DFT results

ZnMg₂O₃ (space group C2/m); MACE-MPA-0 (machine-learned potential); average volume per atom: 9.8 A^3/atom
LiRb₂SbI₆ (space group Fm3̄m); DFT (PBEsol); average volume per atom: 40.4 A^3/atom
Mn₂Zr Laves phase; DFT-LDA; average volume per atom: 13.4 A^3/atom
Ga₂PdLi (space group Fm3̄m), at 5 gigapascals; rev-vdW-DF2; average volume per atom: 13.8 A^3/atom; vs lab value: Ga2PdLi (Fm-3m) at ambient pressure: volume 13.87 Å³/atom (diffraction)
hollandite Ir₄KO₈ (space group I4/m), +2% [001] uniaxial strain; MACE-MPA-0 (machine-learned potential); average volume per atom: 12.6 A^3/atom; vs lab value: unstrained Ir4KO8 (I4/m): volume 12.23 Å³/atom (110 K, diffraction)
MgCd₂BeSe₄ (space group Pmm2); DFT (PBEsol); average volume per atom: 24.5 A^3/atom
Zr2InC MAX phase (space group P63/mmc); DFT (PBEsol); average volume per atom: 17.9 A^3/atom
Ga2PAs (space group Pm), -1.2% biaxial strain in the (010) plane; DFT (PBE); average volume per atom: 22.2 A^3/atom
bcc Sb; PBE+SOC; average volume per atom: 27.9 A^3/atom; vs lab value: Sb (R-3m): volume 29.96 Å³/atom (4 K, diffraction)
CoFeSi₄ (space group R3̄m), +2.4% [11̄00] uniaxial strain; PET-OMat-S (machine-learned potential); average volume per atom: 13.1 A^3/atom
AlIn₅N₃As₃ (space group Cm), +2.25% [010] uniaxial strain; DFT (PBE); average volume per atom: 20.9 A^3/atom
TaNbC2 (space group Fd-3m); SevenNet-0 (machine-learned potential); average volume per atom: 11.3 A^3/atom
CuW₃Ti₂ (space group C2); r2SCAN meta-GGA; average volume per atom: 15.5 A^3/atom
ZnO (space group P6₃mc); PET-OMAD-S (machine-learned potential); average volume per atom: 11.8 A^3/atom
Ag₈LuKSb₄ (space group C2/m); DFT (PBE); average volume per atom: 22.8 A^3/atom
cubic perovskite AlLaO₃, +1.5% (111) biaxial strain; PET-MAD-S 1.6 (machine-learned potential); average volume per atom: 11.0 A^3/atom; vs lab value: unstrained AlLaO3 (Pm-3m): volume 11.08 Å³/atom (diffraction)
Na2CO3 (space group C2/m), +2% uniaxial strain along [001]; PET-OMat-S (machine-learned potential); average volume per atom: 12.2 A^3/atom; vs lab value: unstrained Na2CO3 (C2/m): volume 11.56 Å³/atom (295 K, diffraction)
ZnAgMn₂ (space group P4/mmm); PET-OMat-S (machine-learned potential) (remark: not the ground state); average volume per atom: 15.1 A^3/atom
Sr2ZrTiO6 (space group Fm-3m); DFT (PBEsol); average volume per atom: 12.9 A^3/atom
NbHfBa₂O₆ (space group P4/mmm); DFT (PBEsol); average volume per atom: 13.9 A^3/atom
RuAl₂ (space group P3̄m1); r2SCAN meta-GGA; average volume per atom: 14.7 A^3/atom
osbornite (TiN), +1.5% (001) biaxial strain; MEAM (force field); average volume per atom: 9.8 A^3/atom; vs lab value: unstrained TiN (Fm-3m): volume 9.51 Å³/atom (diffraction)
KSrCO3F (space group P-6m2), -2% biaxial strain in the (0001) plane; DFT (PBEsol); average volume per atom: 15.3 A^3/atom; vs lab value: unstrained KSrCO3F (P-6m2): volume 16.07 Å³/atom (293 K, diffraction)
Sn₄PbS₅ (space group I4/mmm), -0.8% (001) biaxial strain; MACE-MPA-0 (machine-learned potential); average volume per atom: 25.2 A^3/atom
Bi₂O₂Se (space group I4/mmm), -3% [001] uniaxial strain; DFT (PBEsol); average volume per atom: 17.9 A^3/atom; vs lab value: unstrained Bi2O2Se (I4/mmm): volume 18.49 Å³/atom (diffraction)
PbCdTe2 (space group Imma); DFT (PBEsol); average volume per atom: 30.2 A^3/atom
SnTiPbSrO₆ (space group P4₂/mmc); DFT (PBE); average volume per atom: 13.2 A^3/atom
Al2NP (space group P-4m2), +2.4% biaxial strain in the (110) plane; DFT (PBE); average volume per atom: 15.5 A^3/atom
SnSe₂ (space group P4₂/mnm); DFT (PBE); average volume per atom: 29.6 A^3/atom; vs lab value: SnSe2 (P-3m1): volume 25.74 Å³/atom (diffraction)
ZnFeMn₂C (space group P4/mmm), +0.8% [001] uniaxial strain; MACE-MPA-0 (machine-learned potential); average volume per atom: 11.5 A^3/atom
SiGe (space group Pmma); r2SCAN meta-GGA; average volume per atom: 21.4 A^3/atom
AlB₃N₃P (space group Imm2); rev-vdW-DF2; average volume per atom: 11.4 A^3/atom